Simulation summary

Ca₄LiP₃N₆ (#229); SevenNet-0 (machine-learned potential); lowest zone-center optical phonon frequency (negative if imaginary): -347.6 cm⁻¹
CaO, +1.6% biaxial strain in the (111) plane; GGA-PBEsol (remark: without LO-TO splitting); ω_max(Γ): 257 cm⁻¹; vs experiment: unstrained CaO (Fm-3m): highest zone-centre phonon 295 cm⁻¹ (infrared dielectric response)
Al₃Cu₄Mo (#123), on the lattice of MoRu4Al3; PBEsol+SOC; density of states within about 0.2 eV of the Fermi energy: 0.641 states/eV per atom; maximum spin magnetic moment on a single atom: 0.391 μB; largest orbital moment magnitude on any atom: 0.028 μB
CaS₃ (#41), -1.5% biaxial strain in the (001) plane; PBE0; computed direct band gap: 2.618 eV
LaYCu2Ga2 (P-3m1); r²SCAN; ρ_calc: 6.616 g cm⁻³; mean NN distance: 2.731 angstrom; cell parameter a: 4.384 angstrom; unit-cell parameter c: 7.455 angstrom; avg. NN distance at the Ga site (3 neighbors): 2.532 angstrom
Zn₅MgO₆ (#164); mBEEF (remark: doubtful: the cell isn't fully relaxed); ΔHf: -1.71 eV per atom
CdHg4Se4Te (Imm2); PET-OMat-S (machine-learned potential); lowest zone-center optical phonon frequency (negative if imaginary): 20.70 cm⁻¹
GaInTeS₅ (#1); r²SCAN; volume: 27.9 Å^3/atom
TlAgSiSe₄ (#82); HSE; effective mass of electrons: 0.20 mₑ
K₂S (#62); DD-r²SCANH+SOC; computed direct band gap: 4.683 eV
Pd₆MgSc (#123); GGA-PBEsol; electron-phonon resistivity at 300 K: 14.5 μΩ cm
Lu₃YBa₄O₁₀ (#5); r²SCAN; volume: 18.0 Å^3/atom